Calculated properties

Crystal, Space group, expt., Method, Remark, Result
Ag2HgSnTeS3(0 0 1) surface, "Cm, no. 8", -, r2SCAN, may be polar, specific surface energy 0.70 J m⁻²
AlB2-type MgB2, "P6/mmm, no. 191", "plasma energy = 6.3 eV (roughly, along c, from the spectral weight below 1.7 eV, at room temperature, by ellipsometry and reflectivity, on a single crystal)", "r2SCAN, from the optical spectrum", -, free-carrier plasma energy 7.10 eV
MnPdF6, "R-3, no. 148", -, r2SCAN, -, volume 12.2 Å³/atom
SrAs2O6, "P-31m, no. 162", -, DD-r2SCANH with spin-orbit coupling, -, calculated band gap 7.21 eV
Er4SiTe3, "Cmmm, no. 65", -, r2SCAN, -, "width of the spectral range with hyperbolic behavior 0.00 eV; chroma in the L*a*b* color space 4; L* value 63; a* (+ red, − green) -2; yellowness (b*) 4; minimum plasma frequency over polarization directions 3.39 eV"
perovskite BaUO3, "Pnma, no. 62", BaUO3 (perovskite type): density = 8.324 g/cm³ (X-ray cell volume), r2SCAN, -, crystal density 8.15 g cm⁻³; energy relative to competing phases -31 meV/atom; atomization energy per atom 6.62 eV/atom
RbBS2, "R-3c, no. 167", -, r2SCAN+rVV10, -, crystal density 2.51 g cm⁻³; energy relative to competing phases -39 meV/atom; atomization energy per atom 4.34 eV/atom
Tm2Ni2Sn, "P4/mbm, no. 127", -, r2SCAN, -, crystal density 10.13 g cm⁻³; energy relative to competing phases 18 meV/atom; total DOS at the Fermi energy 0.54 per eV per atom